## PdF2 (palladium difluoride) in Immm
DFT (r2SCAN) results
modulus of rigidity (G): 20.1 GPa
tensile modulus: 55 GPa

## Cs2HgSnPo4 in I-42m
r2SCAN+rVV10 results
modulus of rigidity (G): 8.2 GPa
tensile modulus: 21.3 GPa

## EuB6 in Pm-3m
DFT (PBE) results
modulus of rigidity (G): 105 GPa
tensile modulus: 257 GPa

## strontium ruthenium rhodium arsenide (SrRu3Rh3As4) in P-6m2
DFT (PBE) results
modulus of rigidity (G): 79 GPa
tensile modulus: 206 GPa

## yttrium magnesium boride (YMgB8) in Pmc2_1
DFT (r2SCAN) results
modulus of rigidity (G): 94 GPa
tensile modulus: 237 GPa

## Zr2TiNS2 in P6_3/mmc
DFT (r2SCAN) results
modulus of rigidity (G): 109 GPa
tensile modulus: 269 GPa

## beryllium titanium nitride (Be3Ti2N4) in P6_3/mmc
DFT (r2SCAN) results
modulus of rigidity (G): 186 GPa
tensile modulus: 449 GPa

## SmMnCoSiC in C2/m
DFT (r2SCAN) results
modulus of rigidity (G): 90 GPa
tensile modulus: 220 GPa

## TlCr2F7 in C2/m
r2SCAN+rVV10 results
modulus of rigidity (G): 26 GPa
tensile modulus: 62 GPa

## potassium ruthenium phosphide (KRuP) in P4/nmm
DFT (r2SCAN) results
modulus of rigidity (G): 14 GPa
tensile modulus: 33 GPa

## LiAlS2 (lithium aluminum disulfide) in Pna2_1
DFT (PBE) results
modulus of rigidity (G): 23 GPa
tensile modulus: 58 GPa

## ytterbium magnesium sulfide (YbMgS2) in R-3m
DFT (r2SCAN) results
modulus of rigidity (G): 48 GPa
tensile modulus: 117 GPa

## barium silver gold telluride (BaAgAuTe2) in Pnma
r2SCAN+rVV10 results
modulus of rigidity (G): 17 GPa

## O2-LiCoO2 in P63mc
r2SCAN+rVV10 results
modulus of rigidity (G): 89 GPa
tensile modulus: 226 GPa
lab value: LiCoO2 (R-3m): shear modulus = 80 GPa (pulse-echo ultrasound), Young's modulus = 191 GPa (nanoindentation)

## calcium manganese arsenide (CaMn2As2) in P-3m1
DFT (r2SCAN) results
modulus of rigidity (G): 39.7 GPa
tensile modulus: 97 GPa

## EuAl2S4 (europium thioaluminate) in Cccm
DFT (r2SCAN) results
modulus of rigidity (G): 27 GPa
tensile modulus: 66 GPa

## gallium aluminum oxide (GaAlO3) in R-3
DFT (r2SCAN) results
modulus of rigidity (G): 127 GPa
tensile modulus: 325 GPa

## barium copper arsenide (BaCuAs) in P6_3/mmc
DFT (r2SCAN) results
modulus of rigidity (G): 38 GPa
tensile modulus: 93 GPa

## molybdenum gallium boride (MoGaB) in Cmmm
DFT (r2SCAN) results
modulus of rigidity (G): 99 GPa
tensile modulus: 249 GPa

## Cu2(OH)3Cl in P21/m
r2SCAN+rVV10 results
modulus of rigidity (G): 25 GPa
tensile modulus: 63 GPa

## LiGdTe2 in R-3m
DFT (r2SCAN) results
modulus of rigidity (G): 19.3 GPa
tensile modulus: 49 GPa

## vanadium chromium rhenium boride (VCr2ReB4) in Imm2
DFT (PBE) results
modulus of rigidity (G): 213 GPa
tensile modulus: 521 GPa

## hafnium molybdenum silicide (HfMoSi) in P-62m
DFT (PBE) results
modulus of rigidity (G): 88 GPa
tensile modulus: 229 GPa

## Y2WO6 in C2/m
DFT (r2SCAN) results
modulus of rigidity (G): 40.4 GPa
tensile modulus: 109 GPa

## Co3Ge in Fm-3m
DFT (r2SCAN) results
modulus of rigidity (G): 81.4 GPa
tensile modulus: 215 GPa

## scandium cobalt antimonide (ScCoSb) in Pnma, ISPIN = 1
DFT (r2SCAN) results
modulus of rigidity (G): 52 GPa
tensile modulus: 135 GPa

## HoPt2Ge2 in P21/c
DFT (PBE) results
modulus of rigidity (G): 31.2 GPa

## elpasolite K2NaRhF6 in Fm-3m
DFT (PBE) results
modulus of rigidity (G): 21.7 GPa
tensile modulus: 55 GPa

## intermetallic Ta3VRe2Al2 in C2
DFT (r2SCAN) results
modulus of rigidity (G): 117 GPa
tensile modulus: 300 GPa

## Sr3Si2O7 in I4/mmm
DFT (PBE) results
modulus of rigidity (G): 93.1 GPa
tensile modulus: 230 GPa

## intermetallic Ag2AuIn4Sn2 in P-3m1
DFT (r2SCAN) results
modulus of rigidity (G): 14 GPa
tensile modulus: 39 GPa

## lithium ytterbium bismuth antimonide (Li3Yb3BiSb2) in P-62m
DFT (r2SCAN) results
modulus of rigidity (G): 32.3 GPa
tensile modulus: 76 GPa